DFT results

NaPb3 in Pm-3m
functional: r2SCAN meta-GGA
V/N: 29 Å³/atom
expt.: volume 29.13 Å³/atom (diffraction)

Ca2SnSe4 in Cmmm
functional: r²SCAN+rVV10
V/N: 28 Å³/atom

CsKCdPb in P21/m
functional: r2SCAN meta-GGA
V/N: 43 Å³/atom

Lu(BF4)F2 in P-42m
functional: r2SCAN meta-GGA
V/N: 14 Å³/atom

technetium in P-3m1
functional: DFT-LDA
V/N: 14 Å³/atom
expt.: Tc (P63/mmc): volume 14.30 Å³/atom (diffraction)

NaInTi2O6 in Pmc21
functional: HSE06 hybrid DFT
V/N: 11 Å³/atom

Ti4Ag7Zn2Ga3 in P4/mmm
functional: r²SCAN+rVV10
V/N: 16 Å³/atom

Zr2N2Se in P-3m1
functional: r²SCAN+rVV10
V/N: 15 Å³/atom

Ac2O2Te in I4/mmm
functional: r²SCAN+rVV10
V/N: 24 Å³/atom

HfAl2B6 in P6/mmm
functional: DFT (PBEsol)
V/N: 9 Å³/atom

NaBC in P63/mmc
functional: r2SCAN meta-GGA
V/N: 9 Å³/atom

ordered Sn0.5Ge0.5Te in P21/m
functional: r²SCAN+rVV10
V/N: 30 Å³/atom

SrBi7Te2 in R-3m
functional: r2SCAN meta-GGA
V/N: 35 Å³/atom

InMo6S8 in R-3
functional: r²SCAN+rVV10
V/N: 18 Å³/atom

LiSn in P4/mmm
functional: DFT (PBEsol)
V/N: 20 Å³/atom
expt.: LiSn (P2/m): volume 20.53 Å³/atom (diffraction)

Ti2H3 in P42/mcm
functional: r2SCAN meta-GGA
V/N: 8 Å³/atom

NaZrS2 in P63/mmc
functional: DFT (PBE)
V/N: 20 Å³/atom

NbIO2F4 in C2
functional: r²SCAN+D4
V/N: 16 Å³/atom

Rb3(N3)Br2 in C2/m
functional: r2SCAN meta-GGA
V/N: 32 Å³/atom

Y2Al2I in P63/mmc
functional: r²SCAN+rVV10
V/N: 26 Å³/atom

Cs3KHBr5 in P63/m
functional: r²SCAN+rVV10
V/N: 34 Å³/atom

NbNi2Rh in Pmmn
functional: r2SCAN meta-GGA
V/N: 13 Å³/atom

NaSnI3 in Cm
functional: r²SCAN+rVV10
V/N: 38 Å³/atom

Hg2Sn3S8 in R-3m
functional: r²SCAN+rVV10
V/N: 23 Å³/atom

OsBeGe in I4mm
functional: r2SCAN meta-GGA
V/N: 12 Å³/atom

AlGeS3 in R-3
functional: r²SCAN+D4
V/N: 20 Å³/atom

CuIn in P63/mmc
functional: r2SCAN meta-GGA
V/N: 19 Å³/atom

Rb2PdSe2 in Immm
functional: r²SCAN+rVV10
V/N: 29 Å³/atom

Sn3O2F2 in P-421c
functional: r2SCAN meta-GGA
V/N: 22 Å³/atom

Al4As2O9 in Pbam
functional: r²SCAN+rVV10
V/N: 11 Å³/atom

Ti4C3N in I4/mmm
functional: r2SCAN meta-GGA
V/N: 10 Å³/atom

SrNiN in P42/mmc
functional: r²SCAN+rVV10
V/N: 16 Å³/atom